Simulation summary

SCAN+rVV10 run on orthorhombic AuClS2 (space group #20) finished: E_form = -0.26 eV atom⁻¹
DFT (PBEsol) run on orthorhombic Ba3Si4 (space group #71) finished: E_form = -0.48 eV atom⁻¹ [experiment: Ba3Si4 (P42/mnm): formation enthalpy = -355 kJ/mol (give or take 0.032, by Knudsen effusion)]
DFT (PBEsol) run on GaAlBAs2P (space group P1), P1 order with 50% unlike pairs (remark: doubtful: it relaxed to a cell whose proportions differ from the given one's by over 8%) finished: E_form = -0.14 eV atom⁻¹
DFT (r2SCAN) run on Pb2ZrTaO6 (space group Fm-3m) finished: E_form = -2.45 eV atom⁻¹
r2SCAN+D3(BJ) run on HfZrSnS6 (space group R-3) finished: E_form = -1.41 eV atom⁻¹
MS-PBEl run on tetragonal Ga2YZn2 (space group #139) (remark: doubtful: it includes the strain energy of another functional's geometry) finished: E_form = -0.48 eV atom⁻¹
DFT (r2SCAN) run on trigonal Al4CuNi (space group #156) finished: E_form = -0.19 eV atom⁻¹
DFT (r2SCAN) run on BaSrZrS4 (space group P21/m) finished: E_form = -2.13 eV atom⁻¹
DFT (r2SCAN) run on Ca2RhAlO6 (space group C2/m) finished: E_form = -2.47 eV atom⁻¹
revTPSS run on monoclinic AlCdCuO3 (space group #8) (remark: doubtful: it includes the strain energy of another functional's geometry) finished: E_form = -1.52 eV atom⁻¹
SevenNet-l3i5 (machine-learned potential) run on orthorhombic Mn5Ni (space group #47) finished: E_form = 0.06 eV atom⁻¹
DFT (PBEsol) run on triclinic Au2PbSn3Sr3 (space group #2), P1-ordered, unlike-pair fraction 0% finished: E_form = -0.63 eV atom⁻¹